{"formula": "calcium hafnium zirconium telluride Ca4Hf3ZrTe12", "sg": "P-1", "xc": "PET-MAD-S 1.6 (machine-learned potential)", "bulk modulus [GPa]": 45}
{"formula": "In2SiGeO7", "sg": "Cm", "xc": "hybrid DFT (HSE06)", "calculated energy gap [eV]": 4.49}
{"formula": "magnesium cadmium zinc oxide Mg2CdZnO4", "sg": "R3m", "xc": "hybrid DFT (HSE06)", "calculated smallest valence-to-conduction band gap at the same k-point [eV]": 2.864}
{"formula": "Al2 Ga2 N1 P3", "sg": "Pm", "xc": "DFT-PBE", "unit-cell parameter a [Å]": 6.430, "b-axis lattice constant [Å]": 3.744, "lattice parameter c [Å]": 6.452, "cell angle beta (conventional cell) [degrees]": 109.2}
{"formula": "C1 N2 Nb2 V1", "sg": "I4/mmm", "xc": "DFT (r2SCAN)", "mean density of states in a window of roughly ±0.2 eV centred on EF [states/eV per atom]": 0.497}
{"formula": "Hf5TiN6", "sg": "P-3m1", "case": "C substituting for N (site 2 of 3), 16.7% C", "xc": "DFT (r2SCAN)", "mean density of states in a window of roughly ±0.4 eV centred on EF [states/eV per atom]": 0.290}
{"formula": "yttrium scandium nitride YSc2N3", "sg": "Immm", "xc": "DFT-PBEsol", "remark": "without LO-TO splitting", "top zone-centre optical mode [1/cm]": 548}
{"formula": "As1 Hf2 Ni8 P3", "sg": "Amm2", "xc": "PET-OMat-S (machine-learned potential)", "bulk modulus [GPa]": 190}
{"formula": "(11-20)-oriented ordered Ga0.4Al0.6As surface", "sg": "Cm", "case": "8.0 Å film", "xc": "DFT-PBEsol", "surface energy [J m-2]": 0.75}
{"formula": "molybdenum tungsten oxide MoW2O9", "sg": "Cmmm", "xc": "LDA+U", "remark": "doubtful: the cell and its end members may not have kept one structure", "E_mix (ref. WO3 and MoO3, both P6/mmm) [meV/atom]": 0.760}
{"formula": "iron cobalt nickel boride FeCo2NiB4", "sg": "Amm2", "case": "neutral nitrogen at an interstitial site (N_i), 24-atom cell, from the pure elements", "xc": "DFT (r2SCAN)", "remark": "doubtful", "formation energy [eV]": 4.15}
{"formula": "layered hexagonal aluminum nitride", "sg": "P63/mmc", "xc": "DFT-PBE", "V/N [A^3/atom]": 10.0, "experimental value": "AlN (P63mc): volume 10.43 Å³/atom (diffraction)"}
{"formula": "InGaSe2", "sg": "P-6m2", "case": "Al substituting for Ga, 1 in 8", "xc": "MACE-MPA-0+D3(BJ) (machine-learned potential)", "substitution energy [eV]": -0.18}
{"formula": "Mg1 S2 Se2 Zn3", "sg": "P3m1", "case": "indium substitutional on zinc (In_Zn) (next to 4 Se), 1 in 12", "xc": "WC", "remark": "doubtful: it includes the strain energy of another functional's geometry", "substitution energy [eV]": 1.39}
{"formula": "(11-20)-oriented Pb1 Se1 Sn1 Te1 surface", "sg": "R3m", "case": "6.7 Å film", "xc": "DFT-PBEsol", "remark": "doubtful: it includes the strain energy of another functional's geometry", "surface energy [J m-2]": 0.43}
{"formula": "nantokite (cuprous chloride)", "xc": "DFT-PBEsol", "maximum zone-centre vibrational frequency of the computational cell [1/cm]": 255.5}
{"formula": "SnSi2", "sg": "Cm", "case": "C substituting for Sn (site 1 of 4), 25% C", "xc": "DFT-PBE", "calculated occupied-unoccupied gap [eV]": 0.000}
{"formula": "GaAl5Sb6", "sg": "P3m1", "case": "Si substituting for Al (site 1 of 5), 1 in 15", "xc": "DFT (LDA)", "remark": "doubtful", "substitution energy [eV]": 1.38}
{"formula": "aluminum indium gallium phosphide Al2InGaP4", "sg": "P-42m", "xc": "DFT-PBEsol", "calculated energy gap [eV]": 1.46}
{"formula": "Ta2NbVO10", "sg": "Pm", "xc": "DFT-PBEsol", "mean separation ⟨d⟩ between niobium and its 6 closest neighbors [Å]": 1.982, "mean separation ⟨d⟩ between vanadium and its 6 closest neighbors [Å]": 1.945}
{"formula": "(11-20)-oriented Cd1 Hg1 S1 Se1 surface", "sg": "R3m", "case": "8.6 Å film", "xc": "DFT-PBE", "surface energy [J m-2]": 0.20}
{"formula": "rock-salt CaO", "sg": "Fm-3m", "case": "(110) surface, 6.8 Å film", "xc": "DFT-PBE", "ionisation energy [eV]": 3.71}
{"formula": "La-Pd compound LaPd5", "sg": "P6/mmm", "case": "neutral vacant palladium site (Va_Pd) (6-fold site), 36-atom cell", "xc": "rSCAN", "mean density of states in a window of roughly ±0.4 eV centred on EF [states/eV per atom]": 0.678}
{"formula": "(100)-oriented Ge5 Si1 surface", "sg": "Imm2", "case": "8.0 Å film, hydrogen-capped", "xc": "DFT (LDA)", "calculated smallest valence-to-conduction band gap at the same k-point [eV]": 1.190}